Computed values

Within PBEsol, Ni2Au (P-3m1) is found to have a min. optical phonon freq. at Γ (imag. as negative) of 84.05 cm⁻¹.
Within PET-OMat-S (machine-learned potential), VPd3 (P6_3/mmc) is found to have a shear modulus (VRH average) of 63.01 GPa, an aggregate Young's modulus Y (VRH) of 167.9 GPa, a Voigt-Reuss-Hill Poisson ratio ν_VRH of 0.333, a polycrystalline P-wave velocity of 4.904 km s⁻¹, a transverse sound velocity v_t of the polycrystalline aggregate of 2.456 km s⁻¹ and a θ_D from elastic constants of 334.7 K. When VPd3 (I4/mmm) is measured, the shear modulus is 75.5 GPa (ultrasonic sound velocities at 10 MHz), the longitudinal speed of sound is 5.137 km/s (polycrystal, ultrasonic) and the transverse speed of sound is 2.664 km/s (polycrystal, ultrasonic).
CO2 (Pbcn) was studied in SCAN+rVV10, where its cell volume per atom equals 13.2 A^3/atom. In the lab, CO2 (Pa-3) shows a volume of 14.82 Å³/atom (150 K, diffraction).
La4AsPTe2 (Pmm2) (under biaxial strain of -2% in the (001) plane) was studied in PBEsol, where its cell volume per atom equals 29.4 A^3/atom.
NpNi2 (Fd-3m) was studied in HSE06, where its density of states N(E) averaged over approximately E_F ± 0.2 eV equals 0.250 states/eV per atom, its spin polarization near the Fermi level equals -4.32 % and its maximum atom-resolved spin moment equals 3.607 μ_B.
Sc2C3N6 (R-3c) (at 5 GPa) was studied in HSE06, where its cell volume per atom equals 12.7 A^3/atom.
Zn2Sb2O7 (C2/m) (+2.4% [001] uniaxial strain) was studied in r2SCAN50, where its computed band gap E_g equals 6.82 eV.
BaSr2Cd3O6 (C2) was studied in HSE06, where its ΔH_f equals -1.83 eV atom⁻¹.